{"compound": "NaCrP2S7", "space_group": "C2", "system": "+2.4% biaxial strain in the (001) plane, other dimensions held", "method": "PET-OMat-S (machine-learned potential)", "energy relative to the unstrained cell [meV/atom]": 5.726, "mean in-plane stress, positive in tension [GPa]": 1.445}
{"compound": "hexagonal La2In", "space_group": "P63/mmc, hexagonal", "method": "PET-OMAD-S (machine-learned potential)", "volume [Å³ per atom]": 30.8}
{"compound": "cubic ZnTe", "space_group": "F-43m, cubic", "experiment": "volume = 28.08 Å³/atom (diffraction)", "method": "r²SCAN", "volume [Å³ per atom]": 28.3}
{"compound": "rhombohedral InScAsCl", "space_group": "R3m, rhombohedral", "system": "on the lattice of InGaAsCl", "method": "rev-vdW-DF2", "mean distance to the nearest neighbour [Å]": 2.640, "mean distance from the Sc site to its 3 nearest neighbours [Å]": 2.500}
{"compound": "orthorhombic Cr2MnB2", "space_group": "Pnnm, orthorhombic", "method": "PBE", "energy of formation [eV per atom]": -0.43}
{"compound": "rhombohedral ordered In0.5Ga0.5S", "space_group": "R3m, rhombohedral", "method": "rVV10", "hole mass (harmonic mean over directions) [m_e]": 0.262}
{"compound": "cubic BaTiO3", "space_group": "Pm-3m", "experiment": "BaTiO3 (phase not stated): electron mass = 10 m_e (smallest effective mass, slightly oxygen-deficient)", "method": "PBEsol", "mean electron mass [electron masses]": 0.57}
{"compound": "tetragonal LuTaO4", "space_group": "I41/amd, tetragonal", "experiment": "LuTaO4 (M'-type fergusonite, P2/a, P2/c): electronic permittivity = 4.18 (ceramic, 300 K, infrared reflectivity fit)", "method": "PBEsol", "lowest optical phonon at the zone centre (negative if imaginary) [cm⁻¹]": 61.29, "mean electronic relative permittivity": 3.991, "long-wavelength refractive index (mean over directions)": 1.998, "birefringence (extraordinary less ordinary index)": 0.134}